Computed values

Formula, Space group, System, Method, Remark, Mean atomic volume [A^3/atom], expt.
MgCdS2, P4/mmm, 3 GPa, DFT (r2SCAN), -, 18.5, -
CoNiMn2, P-6m2, -, DFT-PBEsol, -, 10.2, -
Fe6NO, R-3, -, hybrid DFT (HSE06), doubtful, 11.5, -
Hg2PoTe, P4/mmm, [110] axis strained uniaxially by +1%, r²SCAN+SOC, -, 29.9, -
FeGaO4, I4_1md, -0.8% (001) biaxial strain, CHGNet 0.3.0 (machine-learned potential), -, 10.3, -
InGaB2As4, Cm, 5 GPa, PET-MAD-S 1.6 (machine-learned potential), -, 17.9, -
Au, Fm-3m, -0.75% biaxial strain in the (111) plane, DFT (LDA), -, 16.5, "unstrained Au (Fm-3m): volume = 16.88 Å³/atom (293 K, diffraction)"
CaSe, Pm-3m, -, PET-OMat-S+D3(BJ) (machine-learned potential), -, 23.3, -
Zr2V4TaMoGe4, I4mm, -, hybrid DFT (HSE06), -, 15.6, -
UHg2, P6/mmm, +1.2% (0001) biaxial strain, MACE-MPA-0 (machine-learned potential), -, 23.5, unstrained UHg2 (P6/mmm): volume = 23.00 Å³/atom (diffraction)
ZrTi2Pt2NiGe3, Cm, -, hybrid DFT (HSE06), -, 17.2, -
IrNiCu3Al5, Cm, -, PET-OMat-S (machine-learned potential), -, 14.0, -
Sc2CoSn, P4/mmm, -, MACE-MPA-0 (machine-learned potential), -, 19.0, -
NbVO5, Cc, [010] axis strained uniaxially by +3%, DFT (r2SCAN), -, 11.4, -
AuAg, Pm-3m, -, DFT-PBEsol, -, 16.9, -
Sc2InSe, R-3m, [11-20] axis strained uniaxially by -3%, PET-OMat-S (machine-learned potential), -, 22.5, -